DFT results

formula	symmetry	case	experimental value	method	remark	result
RbFeF6	R-3	-	-	r²SCAN+U	-	volume 14.8 Å3/atom
Co2Ge	Pnma	-	Co2Ge (hexagonal, P63/mmc): density = 8.91 g/cm³ (theoretical)	DFT (PBE)	-	density ρ 9.07 g/cm3; energy relative to competing phases 12 meV/atom; atomisation energy per atom 4.72 eV per atom; total density of states (TDOS) at E_F 0.95 per eV per atom
Y4Zr3O12	P-1	-	-	DFT (PBEsol)	-	density ρ 5.51 g/cm3
Pa3UN6	P2/m	-	-	DFT (PBE)	-	volume 15.5 Å3/atom
Ca2CdSb2	Cmc21	-	-	HSE06 hybrid DFT	-	enthalpy of formation -0.91 eV per atom
YCrSbO6	P312	-	-	r²SCAN+U	-	magnetic moment per atom 0.00 μB/atom
hexagonal BaVSe3	P63/mmc	-	volume = 24.87 Å³/atom (diffraction)	DFT (PBE)	-	volume 25.4 Å3/atom
Zr5Rh3	P63/mcm	-	-	r2SCAN meta-GGA	-	density ρ 8.26 g/cm3; energy relative to competing phases 14 meV/atom; atomisation energy per atom 6.24 eV per atom; total density of states (TDOS) at E_F 0.84 per eV per atom
TiCo3Be2	P-3m1	-	-	r2SCAN meta-GGA	-	density ρ 6.75 g/cm3; energy relative to competing phases 43 meV/atom; atomisation energy per atom 4.66 eV per atom; total density of states (TDOS) at E_F 0.36 per eV per atom
Chevrel-phase LiMo6Se8	R-3	-	-	DFT (PBEsol)	-	enthalpy of formation -0.63 eV per atom
Cs3AuC4	I4/mmm	-	-	HSE06 hybrid DFT	-	calculated energy band gap 3.19 eV
Mn5Ge3N8	P2221	-	-	r2SCAN meta-GGA	-	enthalpy of formation -0.41 eV per atom
black phosphorus (P)	-	-	P (red): formation enthalpy = -17.6 kJ/mol (298.15 K)	DFT (PBE)	-	enthalpy of formation 0.00 eV per atom
Ba3BeS4	I-43m	-	-	HSE06 hybrid DFT	-	calculated smallest direct gap 3.22 eV
V3O5F	Pmn21	-	-	r²SCAN+U+rVV10	the magnetic order is undecided	magnetic moment per atom 0.44 μB/atom
Mn2F5	C2221	-	-	r²SCAN+U	-	enthalpy of formation -2.85 eV per atom
LiBeN	P21/c	-	-	HSE06 hybrid DFT	-	calculated energy band gap 3.88 eV
CuHgF4	I4/mcm	-	-	r2SCAN meta-GGA	-	max. atomic moment 0.75 Bohr magnetons; magnetic polarization J 0.00 T; E(lowest non-FM order) − E(FM) -1 meV per magnetic atom
Li3CrH2O2	I4/mmm	-	-	r2SCAN meta-GGA	-	max. atomic moment 2.12 Bohr magnetons; magnetic polarization J 0.00 T; E(lowest non-FM order) − E(FM) -163 meV per magnetic atom
AgBiCl6	R-3	-	-	HSE06 hybrid DFT	-	calculated smallest direct gap 0.07 eV
Li2AgSn	Fm-3m	-	volume = 17.68 Å³/atom (diffraction)	DFT (PBE)	-	volume 17.4 Å3/atom
Li3Ge	C2/m	-	-	DFT (PBE)	-	magnetic moment per atom 0.00 μB/atom
Tl3MnF5	P63/mcm	-	-	r²SCAN+U	-	enthalpy of formation -2.16 eV per atom
Mn7PoO12	Im-3	-	-	r2SCAN meta-GGA	-	enthalpy of formation -1.84 eV per atom
LiMnSi2O6	C2/c	-	-	r²SCAN+U+rVV10	-	magnetic moment per atom 0.00 μB/atom
HfTiCo6Be2B2	P6/mmm	no spin	-	r2SCAN meta-GGA	-	modulus of rigidity (G) 120 GPa; Young's modulus E 304 GPa
potassium azide	C2/m	-	-	HSE06 hybrid DFT	-	calculated smallest direct gap 5.30 eV
arsenic(V) chloride	R3m	-	-	r²SCAN+D3	-	enthalpy of formation -0.60 eV per atom
Th3Ni2PdIn3	P-62m	spin polarization neglected	-	r2SCAN meta-GGA	-	enthalpy of formation -0.61 eV per atom
La3NSe3	Pnma	start: r²SCAN	-	GW (G0W0 from r²SCAN)	-	calculated energy band gap 2.26 eV
TlScSe2	R-3m	-	-	r²SCAN+rVV10	-	volume 25.7 Å3/atom
B19 MoIr	-	-	-	r2SCAN meta-GGA	-	density ρ 16.24 g/cm3; energy relative to competing phases -69 meV/atom; atomisation energy per atom 6.72 eV per atom; total density of states (TDOS) at E_F 0.65 per eV per atom